{"formula": "C4S6", "sg": "P21/c", "case": "at p = 1.5 GPa", "xc": "HSE06+D3(BJ)", "theoretical band gap [eV]": 2.01}
{"formula": "Ti2Zr2O (titanium zirconium oxide)", "sg": "P4/mmm", "case": "(110)-plane biaxial strain: +1.6%", "xc": "LAK", "theoretical band gap [eV]": 0.00}
{"formula": "Ca3CuN2O", "sg": "P4/mmm", "case": "+3% uniaxial strain along [001], other dimensions held", "xc": "HSE06 hybrid DFT", "theoretical band gap [eV]": 0.00}
{"formula": "RbZnAuTe2 (rubidium zinc gold telluride)", "sg": "Cmme", "case": "(010)-plane biaxial strain: +1.2%", "xc": "HSE06 hybrid DFT", "theoretical band gap [eV]": 2.06}
{"formula": "ZnGaAlS4 (zinc gallium aluminum sulfide)", "sg": "I-4", "case": "(001)-plane biaxial strain: +1.2%", "xc": "HSE06@PBE", "theoretical band gap [eV]": 3.93}
{"formula": "LuRu2GeC", "sg": "Cmcm", "xc": "HSE06 hybrid DFT", "theoretical band gap [eV]": 0.00}
{"formula": "CH3SiNO", "sg": "Pnma", "case": "at p = 4 GPa", "xc": "HSE06+D3(BJ)", "theoretical band gap [eV]": 6.81}
{"formula": "intermetallic TiCu2Ga", "sg": "Fm-3m", "xc": "DFT-LDA", "theoretical band gap [eV]": 0.00}
{"formula": "KAuCl4", "sg": "C2/c", "xc": "HSE06 hybrid DFT", "theoretical band gap [eV]": 3.15}
{"formula": "famatinite-type Cu3SbSe4", "case": "under uniaxial strain of +1% in the [001] direction", "xc": "AM05", "theoretical band gap [eV]": 0.00, "observed": "unstrained Cu3SbSe4 (I-42m): band gap = 0.31 eV"}
{"formula": "Sr2Li2STeF2", "sg": "P4mm", "xc": "HSE06 hybrid DFT", "theoretical band gap [eV]": 3.16}
{"formula": "Ta2Ti3C2N3", "sg": "P3m1", "xc": "PBEsol+DMFT", "theoretical band gap [eV]": 0.00}
{"formula": "SrCu2O3", "sg": "Pmmn", "case": "-3% uniaxial strain along [001]", "xc": "HSE06 hybrid DFT", "theoretical band gap [eV]": 0.00}
{"formula": "In2Ga4PSb5", "sg": "P3m1", "xc": "B1WC", "theoretical band gap [eV]": 0.00}
{"formula": "Ruddlesden-Popper strontium orthotitanate", "sg": "I4/mmm", "case": "[110], [001] shear strain component = +4.5%", "xc": "DSH", "theoretical band gap [eV]": 4.72, "observed": "Sr2TiO4 (I4/mmm): optical gap = 3.46 eV (from a Tauc plot for an indirect gap, at an unstated temperature, by diffuse reflectance, on a powder)"}
{"formula": "intermetallic La4RuNi3", "sg": "Pmm2", "case": "at the lattice parameters of La4RuAu3", "xc": "HSE06 hybrid DFT", "theoretical band gap [eV]": 0.00}
{"formula": "Y2MnNi4Sb3", "sg": "P-4m2", "xc": "HSE06 hybrid DFT", "theoretical band gap [eV]": 0.00}
{"formula": "perovskite yttrium chromite", "xc": "LDA+U", "remark": "not the ground state", "theoretical band gap [eV]": 3.20}
{"formula": "intermetallic Ni12AlAgCu2", "sg": "P-1", "case": "(010)-plane biaxial strain: -1.5%", "xc": "HSE06 hybrid DFT", "theoretical band gap [eV]": 0.00}
{"formula": "Ga5N2P2As", "sg": "C2", "case": "C2 configuration", "xc": "HSE06 hybrid DFT", "theoretical band gap [eV]": 1.39}
{"formula": "Sc6O (scandium oxide)", "sg": "P-31m", "case": "(0001)-plane biaxial strain: -3.6%", "xc": "HSE06 hybrid DFT", "theoretical band gap [eV]": 0.00}
{"formula": "CSe2 (carbon diselenide)", "sg": "P42/mnm", "xc": "HSE06+D3(BJ)", "theoretical band gap [eV]": 2.86}
{"formula": "Na5CuN2 (sodium copper nitride)", "sg": "I4/mmm", "xc": "vdW-DF3-opt1", "theoretical band gap [eV]": 0.00}
{"formula": "SnS (tin monosulfide)", "sg": "P21/m", "xc": "M06-SX", "theoretical band gap [eV]": 0.86, "observed": "SnS (orthorhombic, Pnma): band gap = 1.1 eV (approximate)"}
{"formula": "YScN2 (yttrium scandium nitride)", "sg": "C2/m", "case": "under uniaxial strain of -1.5% in the [010] direction", "xc": "rVV10", "remark": "doubtful: the gap is so narrow that the bands may be crossed or inverted", "theoretical band gap [eV]": 0.06}
{"formula": "Pd4Mg3Al", "sg": "P4/mmm", "case": "P4/mmm order with 33% unlike pairs", "xc": "AM05", "theoretical band gap [eV]": 0.00}
{"formula": "ordered Mg0.5Hg0.5S", "sg": "Cm", "case": "(001)-plane biaxial strain: -1%", "xc": "HSE06 hybrid DFT", "theoretical band gap [eV]": 2.08}
{"formula": "C2H5O3Re", "sg": "P21/c", "xc": "optB88-vdW", "theoretical band gap [eV]": 3.78}
{"formula": "ordered SnS0.2Te0.8", "sg": "R3m", "xc": "HSEsol", "theoretical band gap [eV]": 0.00}
{"formula": "SrCo2O3 (strontium cobalt oxide)", "sg": "Cmmm", "case": "[001], [010] shear strain component = +3.38%", "xc": "HSE06 hybrid DFT", "remark": "doubtful", "theoretical band gap [eV]": 1.93}
{"formula": "La2SnN2Se2", "sg": "I4/mmm", "xc": "HSE12", "theoretical band gap [eV]": 1.54}
{"formula": "C5H7I2N5", "sg": "Pnma", "xc": "HSE06+D3", "theoretical band gap [eV]": 2.85}